## MgCdPbZnSe4 (I-4)
PET-OMAD-S (machine-learned potential) results
average volume per atom: 28.3 A^3/atom

## Na2SrSnTe4 (I-42m)
DFT (PBEsol) results
C33: 47.83 GPa
C44: 7.44 GPa
VRH Poisson's ratio: 0.358
speed of sound (longitudinal, polycrystalline): 2.639 km s⁻¹
aggregate shear-wave velocity VS: 1.242 km s⁻¹
Debye temperature derived from elastic moduli: 132.5 K

## intermetallic MgZnAl (I4mm, #107)
HSE12s results
incompressibility: 60 GPa

## Ba2MnTeO6 (Fm-3m, #225)
vdW-DF2 results
remark: not the ground state; without LO-TO splitting
ω_max(Γ): 431 cm^-1

## Ba2SrH3O3Br3 (R3, #146)
DFT (PBEsol) results
average volume per atom: 20.4 A^3/atom

## Ca2ScTaO6 (R-3)
r2SCAN meta-GGA results
wavenumber of the lowest-lying optical phonon at the Brillouin zone centre (negative if imaginary): -86.88 cm^-1
average high-frequency dielectric constant: 4.285
long-wavelength index of refraction (isotropic average): 2.070
birefringence (ne − no): -0.021

## Cd6S2SeTe3 (P3m1, #156)
PET-OMat-S (machine-learned potential) results
incompressibility: 40 GPa

## In2GaNSb2 (P3m1, #156)
HSEsol results
DOS near EF (about ±0.2 eV): 0.115 states/eV per atom

## WAlN2 (tungsten aluminum nitride) (P3m1, #156)
HSE06 hybrid DFT results
wavenumber of the lowest-lying optical phonon at the Brillouin zone centre (negative if imaginary): 177.1 cm^-1

## Co4PtAl5 (P4/mmm)
r2SCAN meta-GGA results
average volume per atom: 11.9 A^3/atom

## CdBe2S2Se (Imm2), -0.8% uniaxial strain along [100]
DD-r2SCANH results
calculated smallest valence-to-conduction band gap at the same k-point: 3.095 eV

## Ta2NbN3 (Amm2)
r2SCAN meta-GGA results
average volume per atom: 10.8 A^3/atom

## stannite-type CuMn2InSe4 (I-42m, #121), biaxially strained by -2.25% in the (001) plane
SevenNet-0 (machine-learned potential) results
wavenumber of the lowest-lying optical phonon at the Brillouin zone centre (negative if imaginary): 52.63 cm^-1

## open-framework Si (Si24) (Cmcm, #63), +1.6% axial strain in the [010] direction
r2SCAN meta-GGA results
calculated smallest valence-to-conduction band gap at the same k-point: 0.826 eV
lab value: unstrained Si (Cmcm): smallest direct gap = 1.39 eV (powder, optical absorption edge)

## Ba2Te2SeS (P1, #1), biaxially strained by +1.2% in the (001) plane
MS0 results
average volume per atom: 37.7 A^3/atom

## Cs2AuScH6 (cesium gold scandium hydride) (Cm, #8)
rev-vdW-DF2 results
remark: doubtful: it includes the strain energy of another functional's geometry
E_form: -0.25 eV atom⁻¹

## Ta3Nb3As3Sb2P (C2, #5), biaxially strained by -1.5% in the (001) plane
r2SCANh results
strain energy per atom: 10.49 meV/atom
direction-averaged in-plane stress σip (positive for tension): -6.333 GPa

## In2Al2NSb3 (P-4m2, #115)
PET-OMAD-S (machine-learned potential) results
VRH shear modulus G: 25.61 GPa
VRH Young's modulus: 67.25 GPa
C11: 97.44 GPa
C12: 35.39 GPa
C13: 47.35 GPa
C33: 84.57 GPa

## intermetallic SrMgHfPt2 (I-4m2, #119)
r2SCAN meta-GGA results
c-axis resistivity scaling figure of merit (ρ0λ): 23.64 10⁻¹⁶ Ω m²

## Pd3Cd (R-3m)
r2SCAN meta-GGA results
DOS near EF (about ±0.4 eV): 0.801 states/eV per atom
maximum zone-centre vibrational frequency of the computational cell: 199.0 cm^-1

## Mg2SnPbS2Se2 (Cm, #8), +2% axial strain in the [001] direction
DFT (PBEsol) results
strain energy per atom: 1.333 meV/atom
uniaxial stress (+ tensile, − compressive): 0.963 GPa

## Al3NPAs (P3m1), +1% uniaxial strain along [1-100]
r2SCAN meta-GGA results
remark: without LO-TO splitting
ω_max(Γ): 715 cm^-1

## intermetallic Sc3NiAl5 (P-62m, #189)
SevenNet-0 (machine-learned potential) results
incompressibility: 92 GPa

## Ag2ZnSiSSe3 (Cm, #8), under biaxial strain of -2.4% in the (100) plane, other dimensions fixed
DFT (PBEsol) results
remark: without LO-TO splitting
ω_max(Γ): 486 cm^-1